Computed values

crystal; symmetry; functional; remark; formation energy [eV per atom]; measured
GaAlAsSb; R3m; DFT-PBE; -; -0.28; -
Au1 Ga1 Te2; C2/m; DFT-r2SCAN; -; -0.13; -
Co1 Ni1 Ru2; P6̄m2; DFT-PBEsol; -; 0.14; -
Li1 S2 Sb1; I4₁/amd; WC; -; -0.73; -
Se4 Sn1 W1; P6̄m2; DFT (LDA); -; -0.20; -
rock-salt HfN; Fm3̄m; DFT (LDA); -; -2.15; formation enthalpy -369.3 kJ/mol, or -1.914 eV/atom (298 K)
ordered Sc₀.₇₅Ga₀.₂₅N; Pm3̄m; PET-OMAD-S (machine-learned potential); -; -1.56; -
Co2 Fe5 Ni2 Pt1; P4mm; rSCAN; doubtful: it includes the strain energy of another functional's geometry; -0.13; -
Bi2 Fe1 Ni1; Cmmm; DFT-PBEsol; -; 0.24; -
A15 V₃Ga; Pm3̄n; MACE-MPA-0 (machine-learned potential); -; -0.19; -
Al1 B1 P1 Sb1; Pmm2; DFT-PBE; -; 0.10; -
Na2CrO2; Immm; optB88-vdW; doubtful: it includes the strain energy of another functional's geometry; -1.62; -
YInN2; P3m1; DFT-PBEsol; -; -0.88; -
ordered Hf₀.₅Zr₀.₅O₂; P4̄m2; DFT-PBE; -; -3.44; -
defect chalcopyrite HgGa₂Se₄; I4̄; PET-OMAD-S (machine-learned potential); -; -0.49; -
Mn2AlSb; P21; DFT-PBE; -; -0.02; -
C4 Ta1 Zr3; Pm3̄m; DFT-r2SCAN; -; -0.99; -
Mn1 Ni1 Ti1 V1; P4mm; DFT-PBEsol; -; -0.28; -
Ba1 Hf1 O6 Sr1 Ti1; I4̄; SevenNet-l3i5 (machine-learned potential); -; -3.23; -
Hf1 O6 Sr2 Ti1; Pmm2; LAK; doubtful: it includes the strain energy of another functional's geometry; -3.61; -
ScTaMo4; F-43m; PET-OMat-S (machine-learned potential); -; -0.02; -
Mo2 Ru3; R3̄m; RPBE; -; 0.14; -
B2 TiRu; Pm3̄m; DFT-PBEsol; -; -0.75; formation enthalpy -154 kJ/mol (by calorimetry)
Ni3 Pd1; P6₃/mmc; SevenNet-l3i5 (machine-learned potential); -; 0.00; -